Calculated properties

Compound  Symmetry  Case  measured  Method  Remark  Magnetization M [Bohr magnetons per atom]
tetragonal FeIn3  P42/mnm, No. 136  at the lattice parameters of RuIn3  -  DFT-LDA  -  0.43
cubic TiCo2Ga  Fm-3m, No. 225  +1.5% (001) biaxial strain  unstrained TiCo2Ga (Fm-3m): saturation moment per atom = 0.1875 μB  DFT-LDA  -  0.11
orthorhombic CrFePd8Au2  Fmmm, No. 69  -  -  BLYP  not the ground state  0.58
tetragonal CoPt3  I4/mmm, No. 139  -  Co0.25Pt0.75 (Pm-3m): saturation moment per atom = 0.61 μB  WC  -  0.67
Ti3CoRh2  P4/mmm  -  -  DFT (PBEsol)  doubtful  0.08
tetragonal Cs2NiBr5  I4mm, No. 107  -  -  HSE06 hybrid DFT  -  0.12
rhombohedral NaCoF6  R-3, No. 148  -  -  r2SCAN meta-GGA  -  0.25
CdI2-type VI2  -  -  -  r2SCAN+D3(BJ)  -  1.00
MnB2  P63/mmc  on the lattice of WB2  unstrained MnB2 (AlB2 type, P6/mmm): saturation moment per atom = 0.0633 μB  r2SCAN meta-GGA  -  0.93
tetragonal Au10CoNi  I4/mmm, No. 139  -  -  r2SCAN meta-GGA  not the ground state  0.22
VPdGa  P-62m  -  -  optB86b-vdW+SOC  -  0.17
hexagonal Nb3Co2In3  P-62m, No. 189  -  -  PBEsol+SOC  -  0.24
β-TiBr3  -  at a pressure of 2 GPa  -  r2SCAN+D3(BJ)  doubtful: the k-mesh, or the interpolation on it, may be too coarse  0.04
wurtzite MnO  -  -  -  TPSS  not the ground state  2.50
monoclinic Na2AuCoO4  Cm, No. 8  +0.75% (100) biaxial strain  -  r2SCAN+rVV10  -  0.00
monoclinic BaSr2NiO4  C2/c, No. 15  at a pressure of 2.5 GPa  -  r2SCAN meta-GGA  -  0.25
ErAlO3  R-3c  -  -  HSE06 hybrid DFT  -  0.60
cubic MnFe3  Pm-3n, No. 223  -  -  DFT (PBEsol)  doubtful  1.09
L21 Ru2MnGa  -  -  -  rMS-RPBEl  not the ground state  0.54
triclinic MnPtO4  P-1, No. 2  -  -  optB88-vdW+U  -  0.00
tetragonal TiAu2  I4/mmm, No. 139  under uniaxial strain of +2.4% in the [100] direction  -  HSE06 hybrid DFT  -  0.26
RbCrTeS  Cm  -  -  r2SCAN meta-GGA  -  0.75
monoclinic Fe9Ge  C2/m, No. 12  -  -  r2SCAN meta-GGA  -  2.29
rhombohedral NiO  R-3m, No. 166  -  -  HSE06 hybrid DFT  -  0.00